Simulation summary

With DFT (r2SCAN), we obtain for a neutral Al-on-Ni antisite (Al_Ni) in D019 trinickel aluminide (24-atom host supercell) an electronic density of states near the Fermi level (within about 0.4 eV) of 0.780 states/eV per atom, a spin polarization near the Fermi level of -8.18 % and a highest spin moment of any atom of 0.102 μB. Calculations on Ta₄NbW₅ (P4/mmm) with r2SCAN+SOC yield a calculated band gap of 0.00 eV. With DFT-LDA, we obtain for Hg substituting for Al in SrTiPt2Al (I-4m2) (1 in 5) an electronic density of states near the Fermi level (within about 0.4 eV) of 0.922 states/eV per atom. Calculations on PtV₂Se₆ (C2/m) with TM yield an electronic density of states near the Fermi level (within about 0.4 eV) of 0.465 states/eV per atom, a spin polarization near the Fermi level of 43.22 % and a highest spin moment of any atom of 1.203 μB. With SevenNet-0 (machine-learned potential), we obtain for ScZr2Al (P4/mmm) (remark: doubtful: it relaxed to a cell whose proportions differ from the given one's by over 8%) a formation energy of -0.30 eV per atom. With rVV10, we obtain for a neutral missing W atom (Va_W) (site 1 of 3) in W₃VS₄Se₄ (Cm) (24 atoms per supercell, pure elements as reference) an E_form of 4.38 eV. Calculations on the (10-10) surface of CaC6 (R-3m) (5.0 Å film) with v2-sregTM (remark: doubtful) yield an electronic density of states near the Fermi level (within about 0.2 eV) of 0.262 states/eV per atom. Calculations on TaTi₂Sn₂Se₁₀ (C2/m) with HSE06+D3(BJ) yield an electronic density of states near the Fermi level (within about 0.4 eV) of 0.220 states/eV per atom. Calculations on a (010)-oriented La₂PdCu surface (Amm2) (7.9 Å thin film) with DFT (r2SCAN) yield a surface energy γ of 0.98 J m⁻². Calculations on a neutral Te-on-Ge antisite (site 2 of 4) in Sn4Ge4SeTe7 (P1) (32-atom cell, from the pure elements) with LAK (remark: doubtful: it includes the strain energy of another functional's geometry) yield an E_form of 1.01 eV. Calculations on In₆TeO₁₂ (R3̄) with TASK yield a photon energy at which the absorption coefficient reaches 10 μm⁻¹ of 4.381 eV, a reflectivity R(λ = 589 nm) of 9.837 %, a refractive index at a wavelength of 589 nm of 1.914, an imaginary part of the refractive index at 589 nm of 0.000, a refractive index at a wavelength of 193 nm of 1.959 and an imaginary part of the refractive index at 193 nm of 0.462. With MS-B86bl, we obtain for a neutral In-on-Pd antisite (In_Pd) (site 1 of 5) in WPd₁₂In₃ (P4/mmm) (32-atom host supercell) an electronic density of states near the Fermi level (within about 0.4 eV) of 0.546 states/eV per atom. Calculations on TaRhNi2 (P4/mmm) with DFT (PBEsol) yield a bulk modulus K of 260 GPa. Calculations on a neutral Se-on-S antisite (Se_S) in a sheet of In₃GaSe₃S (32-atom host supercell) with hybrid DFT (HSE06) (remark: doubtful) yield an ionisation energy of 6.52 eV. With DFT (PBEsol), we obtain for a (010)-oriented Y₇Pd₂Se₂ surface (Imm2) (22.7 Å thin film) a work function of 3.69 eV. With r2SCAN+rVV10, we obtain for Zn substituting for In in Zr5InPb3 (P63/mcm) (1 in 4) (remark: doubtful: it includes the strain energy of another functional's geometry) a substitution energy E_sub of -0.21 eV. Calculations on a neutral missing P atom (v_P) (4-fold site) in Ca₂ScRh₇P₃ (I4̄m2) (26-atom host supercell) with vdW-DF2 yield an electronic density of states near the Fermi level (within about 0.4 eV) of 0.666 states/eV per atom. With optB86b-vdW, we obtain for the (10-10) surface of Sc3RhAl3Sn2 (P-62m) (6.0 Å film) a work function of 3.99 eV. Calculations on HfZrTiPd₂Ni₂As₄ (Pm) with AM05 yield a calculated occupied-unoccupied gap of 0.000 eV. With MGGAC, we obtain for a freestanding sheet of PoHgSe₂ (C2/m) (number of layers: 2) an electron affinity χ of 3.98 eV. With HSE12s, we obtain for Y₆PtZn₅ (Cmmm) a calculated band gap of 0.00 eV. Measurements on Cu2ZnGeS2Se2 (alloy, I-4) find a band gap of 1.69 eV (film, external quantum efficiency edge). Calculations on a Ga substitutional on Ge (Ga_Ge) in Cu₂ZnGeS₂Se₂ (Fmm2) (doped with 20% gallium) with r2SCAN+D3(BJ) yield a calculated maximum bandgap in the neighbourhood of the Fermi energy of 0.532 eV and a calculated occupied-unoccupied gap of 0.000 eV. Calculations on MnAs₂F₁₂ (P1̄) with rVV10 (remark: without LO-TO splitting) yield a top zone-centre optical mode of 698 cm-1. With hybrid DFT (HSE06), we obtain for a Cd substitutional on Sn (Cd_Sn) in Ag₆SnSb (P4/mmm) (1/4 substitution) (remark: doubtful) an electronic density of states near the Fermi level (within about 0.4 eV) of 0.262 states/eV per atom.